Simulation summary

Formula & Symmetry & Case & Method & Remark & Result & experimental value \\
\hline
orthorhombic GeMg$_{2}$O$_{4}$ & Imma & - & r2SCAN+rVV10 & - & bulk modulus 164 GPa & GeMg2O4 (Pnma): bulk modulus 124.6 GPa (powder, synchrotron XRD in a diamond-anvil cell) \\
monoclinic N$_{3}$Sr$_{2}$Ta & C2/c & - & r2SCAN & - & magnetic moment 0.00 μB/atom & - \\
LiLaSb & P63/mmc & (10-11) surface & r2SCAN & on (10−11), C next to La, H to La and Li & energy of CH4's fragments side by side in r2SCAN -0.87 eV & - \\
cubic BHfN$_{3}$Zr$_{3}$ & Pm$\bar{3}$m & - & r2SCAN & - & magnetic moment 0.00 μB/atom & - \\
tetragonal In$_{2}$SbTi$_{5}$ & I4/mmm & - & r2SCAN & - & calculated band gap 0.00 eV & - \\
tetragonal CoO$_{32}$Ti$_{7}$V$_{16}$ & I$\bar{4}$2m & - & r2SCAN+U & - & density 4.65 g/cm³; energy above competing phases 33 meV/atom; states at Fermi level 0.24 per eV per atom & - \\
HfTi2N4 & Pnma & neutral N vacancy & r2SCAN & - & change of the net moment by a vacancy 0.00 μB & - \\
LiNb3Cl8 & Cmce & - & DD-r2SCANH with spin-orbit coupling & - & calculated band gap 1.94 eV & - \\
c-Hf$_{3}$N$_{4}$ & - & - & r2SCANh & - & magnetic moment 0.00 μB/atom & - \\
monoclinic CoO$_{5}$RuSr & P2$_{1}$/c & - & r2SCAN+U & - & density 5.46 g/cm³; energy above competing phases 48 meV/atom & - \\
monoclinic BiO$_{12}$P$_{3}$Pb$_{3}$ & Cc & - & HSE06 & - & calculated least direct gap 5.15 eV; calculated band gap with spin-orbit coupling 4.23 eV; density 6.43 g/cm³; energy above competing phases -5 meV/atom & - \\
tetragonal Be$_{2}$Hf$_{2}$In(310) surface & P4/mbm & - & r2SCAN & - & work function 4.26 eV & - \\
orthorhombic AgSY$_{2}$(010) surface & Cmcm & - & RPA, on RPBE's structures & - & adsorption energy of CO in the RPA -1.41 eV & - \\
wurtzite-stannite Cu$_{2}$MgS$_{4}$Si & - & gap: HSE06, wavelength: 589, thickness: 500 & r2SCAN & - & calculated Kane energy of the transition across the least direct gap 0.73 eV & - \\
monoclinic La$_{2}$O$_{7}$Ti$_{2}$ & P2$_{1}$ & - & r2SCAN+rVV10 & - & volume 12.6 Å³/atom & volume 12.65 Å³/atom (diffraction) \\
rhombohedral Bi$_{8}$Se$_{9}$(0001) surface & R$\bar{3}$m & - & r2SCAN+D4 & - & surface energy 0.13 J/m2 & - \\